DFT results

* cubic MgInCu4 in F-43m: HSE theoretical energy gap 0.00 eV
* monoclinic MgSc2HfN4 in P2/m: GGA-PBEsol Debye temperature Θ_D from the average sound velocity 730.4 K
* orthorhombic CsRbLi4F6 in Cmmm: HSE theoretical energy gap 9.16 eV
* tetragonal Nb2Mo in P4/mmm: LDA (VWN) density of states within about 0.4 eV of the Fermi energy 0.964 states/eV per atom
* orthorhombic Hf3Mo in Immm: AM05 average volume per atom 19.6 A^3/atom
* 2H-ScCuO2 in P63/mmc, -1% [1-100] uniaxial strain: GGA-PBEsol static k value 13.4
* ScRh3 in Pm-3m: RPA@r²SCAN enthalpy of formation -0.60 eV per atom [expt.: formation enthalpy -206.8 kJ/mol (powder, direct synthesis calorimetry)]
* rhombohedral In4Ga3Sb3As4 in R3m: MS1 (remark: doubtful: it includes the strain energy of another functional's geometry) enthalpy of formation -0.17 eV per atom
* In4P3Bi in P-43m: r²SCAN (remark: without LO-TO splitting) highest Γ-point phonon frequency 291 1/cm
* tetragonal CsLi2TeBr in I4mm: GGA-PBEsol hole effective mass m_h* harmonically averaged over directions 1.051 m_0, Voigt–Reuss–Hill shear modulus 8.44 GPa, isotropic Young's modulus in the Voigt–Reuss–Hill (VRH) scheme 21.19 GPa, elastic tensor component C11 33.91 GPa, elastic tensor component C12 4.36 GPa
* tetragonal AgTlS in P4/nmm: r²SCAN+rVV10 enthalpy of formation -0.30 eV per atom [expt.: AgTlS (phase not stated): formation enthalpy -73.3 kJ/mol, or -0.253 eV/atom (298 K, EMF)]
* tetragonal SrMgAgSn2 in I-4m2, -3% [001] uniaxial strain: OFR2 (remark: doubtful) energy difference ΔE with respect to the unstrained lattice 6.633 meV per atom